Calculated properties

Formula  Space group  Case  measured  Functional  Remark  Result
Al4NP2As  Cm  -  -  r2SCAN  -  ΔE_f -0.74 eV/atom
Lu6In2O  Fm-3m  on the lattice of Y6In2O  -  PBEsol  -  computed band gap 0.00 eV
RbLuSe2  No. 166  -  volume 29.06 Å³/atom (153 K, diffraction)  LDA  -  cell volume per atom 27.3 Å³ per atom
Sc2Au2CuZnAl2  No. 115  -  -  r2SCAN  doubtful: the k-mesh, or the interpolation on it, may be too coarse  lattice parameter a 4.513 Å; cell length c 6.468 Å
IrPdO4  No. 65  +2.25% (001) biaxial strain  -  HSE06  without LO-TO splitting  highest phonon wavenumber at q = 0 (without LO–TO splitting) 709 1/cm
BaSrCaB2O6  No. 8  -  -  MACE-MPA-0 (machine-learned potential)  -  cell volume per atom 13.8 Å³ per atom
Ga6Se5S  P3m1  at 6 GPa  -  MACE-MPA-0+D3(BJ) (machine-learned potential)  -  lowest optical-branch frequency at the BZ center (negative for an imaginary mode) 19.18 1/cm
VPd3Se4  No. 215  in the VNi3Se4 lattice  -  PBEsol  -  mean nearest-neighbor separation 2.398 Å; average distance from the Pd site to its 4 nearest neighbors 2.382 Å
W2RhAl  No. 139  -  -  RPA@r²SCAN  doubtful: it includes the strain energy of another functional's geometry  ΔE_f -0.17 eV/atom
MgZnSe2  R3m  -3% biaxial strain in the (0001) plane  -  optPBE-vdW  -  energy difference ΔE with respect to the unstrained lattice 14.70 meV/atom; mean in-plane stress σ_∥ (positive = tensile) -3.134 GPa
Mg3Zn2  Immm  -  -  HSE06  -  computed band gap 0.00 eV
InAg2Bi  No. 59  -  -  AM05  doubtful: it includes the strain energy of another functional's geometry  ΔE_f 0.05 eV/atom